DFT results

Q: What does HSE06@PBE give for SiO2 (Cc) (at 6 GPa)?
A: The theoretical band gap is 7.97 eV.
Measurements on SiO2 (α-quartz, P3121) at ambient pressure find a band gap of 8.9 eV.

Q: What does PET-MAD-S 1.6 (machine-learned potential) give for β-magnesium silicide (uniaxial [111] strain of +1.6%)?
A: The volume is 21.4 Å³/atom.
In experiments on unstrained Mg2Si (Fm-3m), the volume is 21.22 Å³/atom (diffraction).

Task: estimate the MACE-MPA-0+D3(BJ) (machine-learned potential) result for rock salt calcium sulfide (Fm-3m, No. 225).
Answer: shear modulus (Hill average) 41.12 GPa, Young's modulus (Hill average) 100.5 GPa, elastic constant C11 139.4 GPa, elastic constant C12 20.53 GPa, elastic constant C44 32.01 GPa and Poisson's ratio (Hill average) 0.222

Q: What does revPBE give for tetragonal diplatinum silicide?
A: The lowest optical phonon at the zone centre (negative if imaginary) is 126.3 cm⁻¹.